Simulation summary

| Formula | Symmetry | Case | Theory | Remark | Result | lab value |
|---|---|---|---|---|---|---|
| Na2Ga2O2SSe | Pm, monoclinic | -2% biaxial strain in the (001) plane | GW (G0W0@PBE) | - | computed min. direct gap 4.067 eV | - |
| ordered GeS0.4Se0.6 | R-3m, rhombohedral | - | HISS | - | computed min. direct gap 0.316 eV | - |
| SiN2 | Pa-3 | +1% uniaxial strain along [111] | r2SCAN meta-GGA | - | computed min. direct gap 6.291 eV | - |
| Ge3N4 | P31c | +2.4% uniaxial strain along [11-20] | HSE06 hybrid DFT | - | computed min. direct gap 3.622 eV | - |
| MgO2 (magnesium peroxide) | Immm, orthorhombic | - | HISS | - | computed min. direct gap 6.961 eV | MgO2 (Pa-3): optical gap = 4.41 eV (nanostructure, UV-Vis absorption) |
| PbSi2Ge2 | Cm, monoclinic | on the lattice of SnSi2Ge2 | HSE12s | - | computed min. direct gap 0.474 eV | - |
| LuInS2 | P6_3/mmc, hexagonal | on the lattice of ScInS2 | HSE06 hybrid DFT | - | computed min. direct gap 2.264 eV | - |
| B5P2AsBi2 | C2 | - | SCAN+rVV10 | - | computed min. direct gap 1.687 eV | - |
| RbNa2As | Fm-3m | - | HSE06 hybrid DFT | - | computed min. direct gap 1.107 eV; hole effective mass m_h* harmonically averaged over directions 0.261 m₀ | - |
| Hf2TiSe3S3 | P1 | at 1.5 GPa | rVV10 | doubtful: the gap is so narrow that the bands may be crossed or inverted | computed min. direct gap 0.624 eV | - |
| LiVTe2 | P6_3/mmc, hexagonal | on the lattice of LiNbTe2 | LAK | - | computed min. direct gap 0.356 eV | - |
| K2YO6I | Fm-3m | +2% biaxial strain in the (001) plane | HSE06 hybrid DFT | - | computed min. direct gap 4.150 eV; E_strain 9.579 meV/atom; half-trace of the in-plane stress tensor (compression negative) 5.233 GPa | - |
| Mg2Cd2S3Se | P3m1, trigonal | - | TASK | - | computed min. direct gap 3.003 eV | - |
| La2ScAlO6 | P-6m2, hexagonal | - | HSE06 hybrid DFT | - | computed min. direct gap 2.881 eV | - |
| MgScNS | P4/mmm, tetragonal | - | HSE06 hybrid DFT | - | computed min. direct gap 1.825 eV | - |
| BaSr2CaSe4 | P2/m, monoclinic | -1% uniaxial strain along [100] | HSE06 hybrid DFT | - | computed min. direct gap 2.919 eV; E_strain 0.597 meV/atom; σ (uniaxial, tension positive) -0.611 GPa | - |
| Ba4Zr3PbO12 | Im-3m | - | r2SCAN meta-GGA | - | computed min. direct gap 2.863 eV | - |
| monoclinic hafnium oxide | P2_1/c, monoclinic | - | PBE0-1/3 | - | computed min. direct gap 7.257 eV | smallest direct gap = 5.61 eV (monoclinic, powder, 300 K, diffuse reflectance) |
| Cl (chlorine) | P2_1/c, monoclinic | - | HSE06+D3 | doubtful: it relaxed to a cell whose proportions differ from the given one's by over 8% | computed min. direct gap 4.368 eV | - |
| Li2SiS3 | Imm2 | - | HSE06 hybrid DFT | - | computed min. direct gap 2.664 eV | - |
| Sn4CdPbS2Te4 | Cm, monoclinic | - | r2SCAN meta-GGA | - | computed min. direct gap 1.084 eV | - |
| BaBS3 | P1, triclinic | - | AM05 | - | computed min. direct gap 1.687 eV | - |
| Al3InAs4 | P-43m | at 1.5 GPa | HSE06 hybrid DFT | - | computed min. direct gap 2.196 eV | - |
| RbTlPdF3Br | Pm, monoclinic | +1% biaxial strain in the (001) plane | HSE06 hybrid DFT | - | computed min. direct gap 2.985 eV | - |
| BeZnGe2As4 | I-4, tetragonal | +0.5% uniaxial strain along [110] | r2SCAN+D3(BJ) | - | computed min. direct gap 1.129 eV | - |
| Mg4Bi2AsPO12 | Amm2, orthorhombic | at 3 GPa | SOGGA | - | computed min. direct gap 3.569 eV | - |
| γ-CsPbI3 | Pnma | -2.4% uniaxial strain along [100] | HSE06 hybrid DFT | - | computed min. direct gap 3.276 eV | - |
| rock-salt calcium oxide | Fm-3m, cubic | -1% biaxial strain in the (110) plane | HSE06 hybrid DFT | - | computed min. direct gap 5.628 eV | unstrained CaO (Fm-3m): smallest direct gap = 7.08 eV (assigned to Γ though others put the least direct gap at X, at an unstated temperature) |
| BeHg4SSe4 | R3m, rhombohedral | - | HSE06 hybrid DFT | - | computed min. direct gap 0.327 eV; hole effective mass m_h* harmonically averaged over directions 0.094 m₀ | - |
| MgZn2O3 | I-4m2, tetragonal | at 5 GPa | M06-SX | - | computed min. direct gap 3.575 eV | MgZn2O3 (alloy, P63mc): band gap = 3.99 eV (film, optical transmission) |
| HfSnGe2O8 | Cmmm, orthorhombic | - | DFT (PBEsol) | - | computed min. direct gap 1.760 eV | - |
| Sr3PbS4 | Pmmm, orthorhombic | on the lattice of Sr3PbSe4 | HSE06 hybrid DFT | - | computed min. direct gap 3.023 eV | - |